First-principles data

KHg2-type SrAl2
functional: PBE
magnetic moment: 0.00 μB/atom

orthorhombic BiCd2O2(PO4) (space group Cmc21)
functional: r2SCAN
magnetic moment: 0.00 μB/atom

tetragonal holmium palladium silicide HoPd2Si2 (space group I4/mmm)
functional: r2SCAN
density: 8.57 g/cm³
energy above competing phases: -76 meV/atom
states at Fermi level: 0.43 per eV per atom

trigonal IrPtSn2 intermetallic (space group P-3m1)
functional: PBE
volume: 20.4 Å³/atom

SiS2 (space group C2)
functional: r2SCAN
volume: 32.2 Å³/atom
experiment: SiS2 (I-42d): volume = 21.34 Å³/atom (diffraction)

tetragonal barium osmium phosphide BaOs2P2 (space group I4/mmm), (0 0 1) surface plane
functional: PBE
surface energy: 0.62 J/m2

hexagonal lanthanum nickel arsenide LaNiAs (space group P-6m2)
functional: PBE
volume: 20.8 Å³/atom

NpO3F (space group Immm)
functional: r2SCAN+rVV10
volume: 14.5 Å³/atom